We ran vdW-DF-cx on tetragonal Sn3Si5 in I-42m and found that its atomic volume is 20.5 Å³ per atom. When orthorhombic Mg2CdSe2S in Cmc2_1 is calculated with MACE-MPA-0 (machine-learned potential), the K_0 is 47 GPa. We ran PET-OMat-S+D3(BJ) (machine-learned potential) on tetragonal Sc2InN3 in I4/mmm and found that its Hill-averaged shear modulus G_H is 126.4 GPa and its isotropic Young's modulus in the Voigt–Reuss–Hill (VRH) scheme is 310.0 GPa. When the (111) face of cubic lithium oxide in Fm-3m (13.2 Å film) is calculated with LDA, the electron affinity (EA) is 1.01 eV. When monoclinic GeSiN2O in Cm is calculated with PBEsol+D3(BJ), the calculated bandgap is 3.62 eV. When WMoC in P3m1 is calculated with PET-OMAD-S (machine-learned potential), the second-order elastic constant C44 is 107.4 GPa. We ran PBEsol on the (110) face of tetragonal strontium diazenide in I4/mmm (13.6 Å film) and found that its electron work function is 1.67 eV. When eta-AuSn4 in Ccce is calculated with r2SCAN (remark: doubtful: it includes the strain energy of another functional's geometry), the ΔH_f is 0.02 eV atom⁻¹. Experimentally, AuSn4 (Aea2) has a formation enthalpy of -39.5 kJ/mol (solution calorimetry). When rhombohedral Cu5NiO8 in R-3m is calculated with SevenNet-0 (machine-learned potential), the K_0 is 143 GPa. When the (010) face of monoclinic InGaPAs in Cm (10.3 Å film) is calculated with PBE+D3 (remark: doubtful: it includes the strain energy of another functional's geometry), the specific surface energy is 0.61 J/m2. When Al2CoRu in P4/mmm is calculated with PBE (remark: doubtful), the DOS within ~0.4 eV of E_F is 0.572 states/eV per atom. We ran BLYP on In substituting for Mg (next to 3 S and 1 Se) in Mg3S2Se in P3m1 (1 in 12) (remark: doubtful: the moment doesn't fit the electron count, so bands are partly filled on this k-mesh) and found that its total spin moment per cell is 0.555 μ_B and its largest single-site spin moment (m_max) is 0.174 μ_B. When hexagonal ThCu2 in P6/mmm is calculated with r2SCAN, the unit cell dimension a is 4.364 Å and the unit-cell parameter c is 3.487 Å. Experiment gives it a = 4.35, c = 3.47 Å (AlB2 type (C32), X-ray powder diffraction). When Ta substituting for Nb in NbWS4 in P-6m2 (1 in 4) is calculated with GFN1-xTB (tight binding), the DOS within ~0.4 eV of E_F is 0.466 states/eV per atom. When Re substituting for Mo in 2H-MoSe2 in P63/mmc (1 in 8) is calculated with PBEsol, the calculated widest gap in the density of states around E_F is 0.651 eV and the calculated occupied-unoccupied gap is 0.000 eV. When MoSe2 (P63/mmc) is measured, the band gap is 1.1 eV (n-type). We ran r2SCAN on the (001) face of B1 rubidium fluoride (17.2 Å film) and found that its specific surface energy is 0.19 J/m2.